First-principles data

Q: What does DFT-LDA give for tetragonal NaBiS₂ [I4₁/amd] (-1.2% [100] uniaxial strain)?
A: The volume is 22.0 Å³/atom.

Task: estimate the DFT (PBEsol) result for tetragonal ordered Hf₀.₅Zr₀.₅O₂ [P4̄m2] (biaxially strained by -1.6% in the (110) plane).
Answer: volume 10.7 Å³/atom

Task: estimate the rev-vdW-DF2 result for Si5C4Ge [I-4] (-1% biaxial strain in the (001) plane).
Answer: volume 12.0 Å³/atom

Measurements on Sr2BN2Cl (Pnma) find a volume of 19.87 Å³/atom (diffraction).
Q: What does DFT (PBE) give for rhombohedral Sr₂BN₂Cl [R3̄m]?
A: The volume is 21.2 Å³/atom.

Task: estimate the DFT (PBEsol) result for orthorhombic Ga₃PAs₂ [Imm2].
Answer: volume 21.8 Å³/atom

Task: estimate the PET-OMat-S (machine-learned potential) result for orthorhombic Fe₂CoNiB₂ [Fmm2].
Answer: volume 8.8 Å³/atom

Q: What does DFT (PBEsol) give for KBiTi2O6 [P4/mmm]?
A: The volume is 11.8 Å³/atom.

Task: estimate the PET-OMAD-S (machine-learned potential) result for rhombohedral YSc₃In₃N₇ [R3m].
Answer: volume 12.2 Å³/atom